- TiO₂-II: r2SCAN meta-GGA volumetric mass density 4.325 g/cm³, avg. NN distance r_NN 1.869 Å, lattice parameter along the a axis 4.545 Å, unit-cell parameter b 5.513 Å, unit-cell parameter c 4.894 Å, average of the 7 shortest interatomic distances from the Ti site 2.136 Å [experiment: density 4.329 g/cm³ (TiO2 II (α-PbO2 type)), a = 4.531, b = 5.501, c = 4.906 Å (powder, on the paper's own axes)]
- tetragonal CdCs₂O₂ (#139): HSE06 hybrid DFT volumetric mass density 4.688 g/cm³, avg. NN distance r_NN 2.355 Å, lattice parameter along the a axis 4.437 Å, unit-cell parameter c 14.76 Å, average of the 5 shortest interatomic distances from the Cs site 3.130 Å
- cubic SnAg₄Mg (#216): HSE06 hybrid DFT mean density of states in a window of roughly ±0.2 eV centred on E_F 0.152 states/eV per atom, G_VRH 33.48 GPa, Young's modulus (Voigt–Reuss–Hill average) 87.14 GPa, C11 105.3 GPa, C12 57.14 GPa, C44 41.73 GPa
- vacancy-ordered double perovskite SnRb₂Cl₆ (#225), -1% [001] uniaxial strain: r2SCAN meta-GGA total (electronic + ionic) dielectric constant 6.4
- rhombohedral Sn₄GeTe₅ (#166): DFT (PBEsol) C44 54.07 GPa, Voigt-Reuss-Hill Poisson ratio ν_VRH 0.222, longitudinal acoustic velocity (polycrystalline average) 3.767 km/s, transverse sound velocity v_t of the polycrystalline aggregate 2.251 km/s, θ_D from the mean sound velocity 238.8 K [experiment: Sn0.8Ge0.2Te (alloy, NaCl type, Fm-3m): Debye temperature 130 K (powder, effective value for Sn atoms, cubic phase, p-type, Mössbauer recoilless fraction)]
- tetragonal Zr₂Fe (#140): optB86b-vdW+SOC mean density of states in a window of roughly ±0.4 eV centred on E_F 1.097 states/eV per atom
- orthorhombic In₃P₂As (#44): HSE12s calculated direct band gap 1.063 eV
- cubic PtCuMnSc (#216): HISS net spin moment 1.14 μ_B/atom
- triclinic SnLiCsBr₅Cl (#1): DFT (PBEsol) (remark: doubtful) reciprocal of the direction-averaged inverse hole effective mass 1.942 m_0
- 4H-Ge (P63/mmc), -0.8% uniaxial strain along [11-20]: DFT-LDA total energy per atom referenced to zero strain 0.553 meV/atom, uniaxial stress σ (positive in tension) -0.961 GPa
- rhombohedral BiRbSeTe (#160): DFT (PBEsol) formation energy -0.69 eV atom⁻¹
- VMn3In2C2 (P3m1): optPBE-vdW net spin moment 0.87 μ_B/atom